Task: estimate the PBE result for CaFeIn3Ge (Cmcm).
Answer: unit-cell parameter a 4.317 Å, lattice parameter b 16.86 Å and c 7.440 Å

Q: What does r2SCAN give for LiNiO₂ (#123) (remark: doubtful: it includes the strain energy of another functional's geometry)?
A: The heat of formation is -1.42 eV per atom.
Experiment gives LiNiO2 (R-3m) a formation enthalpy of -593.2 kJ/mol (powder, 298 K, high-temperature oxide melt drop solution calorimetry).

Task: estimate the EAM (force field) result for Fe₂CoAl (#123) (remark: doubtful: it relaxed to a cell whose proportions differ from the given one's by over 8%).
Answer: bulk modulus B0 130 GPa

Task: estimate the revPBE result for KLaTe₂ (#166).
Answer: calculated Eg (direct) 2.235 eV

Q: What does PBE+D3(BJ) give for LaScTe₃ (#156)?
A: The heat of formation is -1.12 eV per atom.

Task: estimate the EAM (force field) result for NiAl (#166) (+1.6% biaxial strain in (0001), no Poisson relaxation).
Answer: E_strain 6.604 meV atom⁻¹ and average in-plane stress (σxx + σyy)/2 (tensile > 0) 5.111 GPa

Task: estimate the LDA result for MnPd (#221) (remark: not the ground state).
Answer: average volume per atom 13.9 Å^3/atom
When it is measured, the volume is 15.63 Å³/atom (diffraction).

Task: estimate the PBEsol result for tetragonal YOCl (P4/nmm) (+1.5% biaxial strain in the (001) plane).
Answer: E_strain 2.875 meV atom⁻¹ and average in-plane stress (σxx + σyy)/2 (tensile > 0) 1.940 GPa

Task: estimate the r2SCAN+rVV10 result for Sc₂Ge₂Te₅ (#164) (under biaxial strain of -2% in the (0001) plane).
Answer: average volume per atom 27.8 Å^3/atom

Q: What does HSE06@PBE give for LuTlPI (#160) (under biaxial strain of -2.4% in the (0001) plane)?
A: The calculated Eg (direct) is 3.186 eV.

Task: estimate the PBE+SOC result for Co₂P (#225).
Answer: electronic DOS in a window of about ±0.2 eV centered on the Fermi energy 0.547 states/eV per atom and mean Fermi speed 4.692 10⁵ m/s

Q: What does PBE give for Zr₃GeO₈ (#65)?
A: The bulk modulus B0 is 195 GPa.

Q: What does PBE0 give for Cd6SSe2Te3 (P3m1)?
A: The calculated Eg (direct) is 1.717 eV.

Task: estimate the PET-OMat-S (machine-learned potential) result for matlockite-type BaFBr (uniaxially strained by -2.4% along [110]).
Answer: E_strain 2.360 meV atom⁻¹ and σ_uniaxial (tensile > 0) -1.186 GPa

Task: estimate the LDA result for Li₈GeO₆ (#185) (uniaxially strained by +1.5% along [11̄00]).
Answer: mean transverse strain ε_trans -0.358 %

Q: What does PBEsol give for rutile TiO₂ (remark: doubtful)?
A: The lowest zone-centre optic mode frequency (negative when imaginary) is 82.80 cm^-1.